Simulation summary

Q: What does PBE give for zinc-blende gallium phosphide (space group F-43m)?
A: The volume is 20.9 Å³/atom.
As measured, GaP (F-43m) has a volume of 20.24 Å³/atom (diffraction).

Q: What does r2SCAN give for orthorhombic MgZn2Te3 (magnesium zinc telluride) (space group Pmm2)?
A: The formation energy is -0.71 eV/atom.

Task: estimate the PBE result for hexagonal In2GaAs3 (indium gallium arsenide) (space group P63mc) ((0001) in-plane biaxial strain of +1%, no out-of-plane cell relaxation).
Answer: mean distance to the nearest neighbour 2.602 Å, shortest distance from As to its first shell of neighbours 2.513 Å and longest distance from As to its first shell of neighbours 2.698 Å

Q: What does r2SCAN give for trigonal ScBN2 (space group P3m1)?
A: The volume is 10.2 Å³/atom.

Task: estimate the PBE result for ZrTiH2 (space group Pmmm) (-2% biaxial strain in the (010) plane).
Answer: density of states within about 0.2 eV of the Fermi level 0.615 states/eV per atom, mean Fermi velocity 2.746 10⁵ m/s, energy relative to the unstrained cell 6.392 meV/atom and mean in-plane stress, positive in tension -4.272 GPa

Task: estimate the RPBE result for cubic perovskite barium zirconate ((001) in-plane biaxial strain of +3%, no out-of-plane cell relaxation).
Answer: energy relative to the unstrained cell 26.41 meV/atom and mean in-plane stress, positive in tension 8.568 GPa

Q: What does revPBE give for trigonal lanthanum yttrium oxide (space group P3m1)?
A: The electron effective mass is 1.06 m_e.

Task: estimate the PBE result for orthorhombic ordered Cu3Al0.5Ga0.5 (space group Pmm2).
Answer: volume 12.6 Å³/atom

Q: What does SevenNet-l3i5 (machine-learned potential) give for cubic Fe5NiO8 (iron nickel oxide) (space group F-43m)?
A: The longitudinal speed of sound in a polycrystal is 5.241 km/s, the transverse speed of sound in a polycrystal is 2.519 km/s and the elastic Debye temperature is 376.7 K.

Task: estimate the PET-OMAD-S (machine-learned potential) result for rhombohedral SnGe2N4 (space group R3m).
Answer: lowest optical phonon at the zone centre (negative if imaginary) 124.5 cm⁻¹

Task: estimate the rev-vdW-DF2 result for orthorhombic MgGeO2 (space group Cmc21) (under uniaxial strain of -0.75% in the [010] direction).
Answer: longest distance from Ge to its first shell of neighbours 2.197 Å and mean transverse strain 0.193 %

Q: What does EAM (force field) give for Fe2PtNi (space group R-3m)?
A: The volume is 12.0 Å³/atom.

Task: estimate the PBEsol result for rhombohedral InGa4AlP6 (indium gallium aluminum phosphide) (space group R3) (biaxially strained by +2% in the (0001) plane).
Answer: strain normal to the (0001) plane -0.839 %

Q: What does HSE06@PBE give for trigonal CsAgCl2 (cesium silver chloride) (space group P-3m1)?
A: The computed band gap is 4.12 eV.
In the lab, CsAgCl2 (Cmcm) shows a band gap of 4.17 eV (powder, UV-vis absorption).

Task: estimate the MACE-MPA-0 (machine-learned potential) result for orthorhombic LiNb2O5 (lithium niobium oxide) (space group Cmcm) (remark: without LO-TO splitting).
Answer: highest zone-center phonon 656 cm-1

Q: What does PBE give for hexagonal titanium nitride (space group P63/mmc)?
A: The density of states within about 0.2 eV of the Fermi level is 0.372 states/eV per atom, the shear modulus (Hill average) is 144.7 GPa, the Young's modulus (Hill average) is 369.5 GPa, the elastic constant C11 is 542.7 GPa, the elastic constant C12 is 159.9 GPa and the elastic constant C13 is 113.0 GPa.
Experiment gives TiN (Fm-3m) a shear modulus of 173 GPa (Brillouin scattering) and a Young's modulus of 350 GPa.